r2SCAN gives θ-CuAl2 a c33 of 203.5 GPa, a c44 of 29.37 GPa, a νH of 0.330, an isotropic aggregate VP of 6.178 km s⁻¹, a polycrystalline shear wave velocity of 3.113 km s⁻¹ and a Debye temperature ΘD from the average sound velocity of 427.4 K. Experiment gives it a Poisson's ratio of 0.34 (4.2 K, ultrasonic pulse-echo) and a Debye temperature of 402 K (single crystal, from elastic constants, pulse-echo-overlap elastic constants at 4.2 K).
LDA predicts that BiSb3Te4I4 (space group P3m1) has a c33 of 34.89 GPa, a c44 of 15.77 GPa, a highest Gamma-point phonon wavenumber of the calculated cell of 176.0 cm⁻¹, a ΔE_mix vs. P3m1 BiTeI and P3m1 SbTeI of 0.044 meV atom⁻¹ and a νH of 0.258.
HSEsol predicts that Pd3W (space group P63/mmc, hexagonal) has a c33 of 471.7 GPa, a c44 of 80.61 GPa, a νH of 0.334, an isotropic aggregate VP of 5.247 km s⁻¹, a polycrystalline shear wave velocity of 2.621 km s⁻¹ and a Debye temperature ΘD from the average sound velocity of 360.0 K.
r2SCAN predicts that ordered AlAs0.8Sb0.2 (space group I-4m2, tetragonal) has a c33 of 108.8 GPa, a c44 of 53.45 GPa, a νH of 0.255, a calculated Vickers hardness (empirical relation) of 6.325 GPa, an isotropic aggregate VP of 5.763 km s⁻¹ and a polycrystalline shear wave velocity of 3.306 km s⁻¹.
PBEsol gives ordered NaAl0.5Ga0.5S2 (space group I-42m, tetragonal) a c33 of 136.8 GPa, a c44 of 15.33 GPa, a νH of 0.280, an isotropic aggregate VP of 4.628 km s⁻¹, a polycrystalline shear wave velocity of 2.558 km s⁻¹ and a Debye temperature ΘD from the average sound velocity of 315.2 K.
PBEsol predicts that SrFeRhP2 (space group I-4m2) has a c33 of 101.6 GPa, a c44 of 39.10 GPa, a νH of 0.260, an isotropic aggregate VP of 5.339 km s⁻¹, a polycrystalline shear wave velocity of 3.041 km s⁻¹ and a Debye temperature ΘD from the average sound velocity of 391.5 K.
PBEsol predicts that ordered Hg0.4Mg0.6S0.8Se0.2 (space group R3m, rhombohedral) has a c33 of 81.31 GPa, a c44 of 14.55 GPa, a νH of 0.370, an isotropic aggregate VP of 4.069 km s⁻¹, a polycrystalline shear wave velocity of 1.849 km s⁻¹ and a Debye temperature ΘD from the average sound velocity of 214.2 K.
PBEsol gives Ga3Ru2 (space group I4/mmm, tetragonal) a c33 of 287.2 GPa, a c44 of 64.51 GPa, a ħω_p (directional average) of 4.484 eV, a basal-plane Drude plasma energy ħω_p of 4.825 eV, an intraband plasma frequency ωp (E ∥ c) of 3.709 eV and a mean ρ0 × λ over crystal directions of 13.31 10⁻¹⁶ Ω m².
PBEsol predicts that zircon-type VScO4 has a c33 of 308.0 GPa, a c44 of 27.58 GPa, a νH of 0.367, an isotropic aggregate VP of 7.683 km s⁻¹, a polycrystalline shear wave velocity of 3.522 km s⁻¹ and a Debye temperature ΘD from the average sound velocity of 521.2 K.
PBEsol gives In3Y2La (space group P4/mmm, tetragonal) a c33 of 77.13 GPa, a c44 of 48.36 GPa and a νH of 0.314.
PBEsol predicts that Nb2TaTiN4 (space group P4mm, tetragonal) has a c33 of 558.3 GPa, a c44 of 111.2 GPa, a νH of 0.295, an isotropic aggregate VP of 7.511 km s⁻¹, a polycrystalline shear wave velocity of 4.049 km s⁻¹ and a Debye temperature ΘD from the average sound velocity of 619.9 K.
PBEsol predicts that KAsF6 (space group R-3, rhombohedral) has a c33 of 11.32 GPa, a c44 of 6.66 GPa, a νH of 0.148, an isotropic aggregate VP of 1.610 km s⁻¹, a polycrystalline shear wave velocity of 1.035 km s⁻¹ and a Debye temperature ΘD from the average sound velocity of 131.3 K.
PBEsol gives Pt4Cd (space group R-3m) a c33 of 351.2 GPa, a c44 of 49.85 GPa, a νH of 0.380, an isotropic aggregate VP of 4.090 km s⁻¹, a polycrystalline shear wave velocity of 1.801 km s⁻¹ and a Debye temperature ΘD from the average sound velocity of 242.3 K.
PBEsol gives Ag2SeI4 (space group I4/m) a c33 of 30.07 GPa, a c44 of 6.29 GPa, a νH of 0.241, an isotropic aggregate VP of 1.989 km s⁻¹, a polycrystalline shear wave velocity of 1.161 km s⁻¹ and a Debye temperature ΘD from the average sound velocity of 119.2 K.
HSE06 gives AlZr4 (space group I4/m, tetragonal) a c33 of 132.1 GPa, a c44 of 59.04 GPa, a νH of 0.295, an isotropic aggregate VP of 5.068 km s⁻¹, a polycrystalline shear wave velocity of 2.735 km s⁻¹ and a Debye temperature ΘD from the average sound velocity of 325.8 K.
PBEsol predicts that Ru7Nb (space group P-6m2, hexagonal) has a c33 of 607.6 GPa, a c44 of 96.06 GPa, a νH of 0.307, an isotropic aggregate VP of 6.429 km s⁻¹, a polycrystalline shear wave velocity of 3.391 km s⁻¹ and a Debye temperature ΘD from the average sound velocity of 470.3 K.